Computed values

Within hybrid DFT (HSE06), Eu₂FeH₆ in Fm3̄m ((001) in-plane biaxial strain of +0.5%) is found to have an atomic volume of 11 Å³/atom.
Within DFT (PBEsol), WO3 in Pbcn (-1% uniaxial strain along [100]) is found to have a computed band gap Eg of 1.3 eV. Experiment gives unstrained WO3 (P21/c) a band gap of 2.8 eV (approximate).
GeS₂ in I4̄2d ((001) in-plane biaxial strain of +3%) was studied in HISS (remark: without LO-TO splitting), where its highest phonon wavenumber at q = 0 (without LO–TO splitting) equals 430 cm^-1.
Within PBEsol+D3(BJ), Sr₂SnO₄ in P2₁/m is found to have a computed Eg^dir of 2.496 eV. In experiments on Sr2SnO4 (Cmce), the optical gap is 4.6 eV (roughly, at an unstated temperature, by optical absorption).
Ra₂SrWO₆ in C2/m was studied in DFT (r2SCAN) (remark: doubtful), where its CBM effective mass equals 0.75 m_0.
BN in F-43m (-1% uniaxial strain along [111]) was studied in PBE0-1/3, where its computed band gap Eg equals 7.2 eV. When unstrained BN (zincblende, F-43m) is measured, the band gap is 6.4 eV (300 K, indirect).
Within DFT (r2SCAN), MgPt₂Al in I4/mmm is found to have a ΔHf of -1.0 eV/atom.
Within DFT-LDA, BaZnH₂O₂At₂ in Cm is found to have a direction-averaged hole mass mh (harmonic mean) of 0.888 m_0.
Within PET-OMAD-S (machine-learned potential), LaAu₅ in P4/mmm is found to have a lowest zone-centre optic mode frequency (negative when imaginary) of 44.46 cm^-1.
Within DFT (r2SCAN), NaCa₂CsCl₆ in R3 is found to have a ΔHf of -2.5 eV/atom.
Within DFT (r2SCAN), AlIn₃P₄ in P4̄3m (uniaxial strain ε = -3% along [111]) is found to have a total energy per atom referenced to zero strain of 8.419 meV/atom and a tension-positive uniaxial stress of -3.659 GPa.
Within DFT (r2SCAN), BaLa₂TiO₆ in R3 is found to have a CBM effective mass of 3.03 m_0.
fluorite-type PtAl₂ was studied in DFT-LDA, where its density of states within about 0.2 eV of the Fermi energy equals 0.392 states/eV per atom and its mean Fermi speed equals 9.945 10⁵ m/s.
Within DFT (PBEsol), Ta₃Tl in P4/mmm is found to have an atomic volume of 19 Å³/atom.
Within DFT (PBEsol), Ba₂N₂H in C2/c (+2% biaxial strain in (001), no Poisson relaxation) (remark: without LO-TO splitting) is found to have a highest phonon wavenumber at q = 0 (without LO–TO splitting) of 1323 cm^-1.
Within DFT-LDA, InBPSb in Pmm2 is found to have a ΔHf of 0.0 eV/atom.